With r²SCAN, we obtain for MoInO₄F (No. 12) a mean electronic dielectric constant ε∞ of 2.915 and a long-wavelength index of refraction (isotropic average) of 1.707.
With HSE06+D3(BJ), we obtain for GaBi₃Se₆ (No. 160) a theoretical Eg (direct) of 0.676 eV and a directionally averaged hole effective mass (harmonic mean) of 0.255 m0.
With r²SCAN+D4, we obtain for Cs2Na3LiF6 (C2) a theoretical Eg (direct) of 6.920 eV.
With r²SCAN, we obtain for Au₂B (No. 58) (on the lattice of Pt2B) (remark: without LO-TO splitting) a top zone-centre optical mode of 561 cm^-1.
With rMS-RPBEl, we obtain for InVF₃ (No. 221) (-3% biaxial strain in the (111) plane) an atomic volume of 15.1 Å³ per atom.
With PBEsol+DMFT, we obtain for Mn₂SrSb₂ (No. 139) (at 0.5 GPa) a highest long-lived on-site d-electron moment in the paramagnetic (PM) phase of 4.642 μ_B and a maximum instantaneous local moment of a d shell of 4.683 μ_B.
Measurements on unstrained CuGaS2 (chalcopyrite, I-42d) find a highest zone-centre phonon of 372 cm⁻¹ (Raman spectroscopy). With HISS+SOC, we obtain for chalcopyrite CuGaS2 (I-42d) (-3% uniaxial strain along [110]) (remark: without LO-TO splitting) a top zone-centre optical mode of 388 cm^-1.
With HISS, we obtain for CdNi₄Yb (No. 216) a theoretical electronic band gap of 0.00 eV.
With HSE, we obtain for Cu₂HfLa (No. 123) a ΔEf of -0.05 eV atom⁻¹.
Calculations on MoBr₃ (No. 167) with HSE (remark: not the ground state; doubtful: two programs disagree under PBEsol) yield a theoretical electronic band gap of 2.10 eV.
With HSE, we obtain for Zn₃CdMg₂O₆ (No. 156) a theoretical Eg (direct) of 2.997 eV.
With LDA, we obtain for NbGaBa₂O₆ (No. 225) a ΔEf of -3.07 eV atom⁻¹.
With PET-MAD-S 1.6 (machine-learned potential), we obtain for Ca2AuCu (Amm2) a B0 of 43 GPa.
Calculations on AgBrCl (No. 11) (+2% uniaxial strain along [010], other dimensions held) with rVV10 yield a frequency of the lowest Γ-point optical mode (negative values denote imaginary frequencies) of 29.86 cm^-1.
With SCAN, we obtain for SnGe (No. 187) a D(E) averaged from about 0.2 eV below to about 0.2 eV above EF of 0.035 states/eV per atom.
With rSCAN, we obtain for Ga₃InN₄ (No. 160) (remark: doubtful: it includes the strain energy of another functional's geometry) a ΔEf of -0.48 eV atom⁻¹.